Calculated properties

In experiments on GaN (F-43m), the highest zone-centre phonon is 552 cm⁻¹.
Task: estimate the r2SCAN+rVV10 result for β-gallium(III) nitride (remark: without LO-TO splitting).
Answer: highest Γ-point phonon frequency 547 cm-1

Experimentally, unstrained InAs (F-43m) has a highest zone-centre phonon of 215 cm⁻¹ (polycrystal, far-infrared reflectivity).
Q: What does GGA-PBE give for indium(III) arsenide (+1.5% (110) biaxial strain) (remark: without LO-TO splitting)?
A: The highest Γ-point phonon frequency is 197 cm-1.

Q: What does SevenNet-l3i5 (machine-learned potential) give for In4Ga4P5As3 in Cm, monoclinic (remark: without LO-TO splitting)?
A: The highest Γ-point phonon frequency is 329 cm-1.

Q: What does LDA give for CuAu-ordered Ga2SbAs in P-4m2 (remark: without LO-TO splitting)?
A: The highest Γ-point phonon frequency is 245 cm-1.

Q: What does GGA-PBEsol give for LiTiAg2 in Fm-3m, cubic (remark: without LO-TO splitting)?
A: The highest Γ-point phonon frequency is 373 cm-1.

Task: estimate the PET-OMat-S (machine-learned potential) result for lanthanum monosilicide in Cmcm, orthorhombic (constrained to the YbSi lattice) (remark: without LO-TO splitting).
Answer: highest Γ-point phonon frequency 432 cm-1

Task: estimate the GGA-PBEsol result for strontium hydride fluoride in F-43m, cubic (remark: without LO-TO splitting).
Answer: highest Γ-point phonon frequency 830 cm-1

Task: estimate the r²SCAN result for hcp hafnium (+0.75% (10-10) biaxial strain) (remark: without LO-TO splitting).
Answer: highest Γ-point phonon frequency 88 cm-1